Calculated properties

In experiments on SiO2 (P3221), the optical gap is 8.5 eV (the onset of absorption, not the exciton's peak, at 80 K, by optical absorption, on a single crystal). revPBE predicts that α-quartz SiO2 (space group P3221) (at 4.5 GPa) has a calculated band gap of 6.46 eV.

PBEsol gives Pt7FeNi8 (space group Fmmm) a DOS within ~0.4 eV of E_F of 1.339 states/eV per atom, a spin polarisation of the electronic states near the Fermi level of -40.18 % and a largest local spin magnetic moment μ_spin of 3.070 μ_B.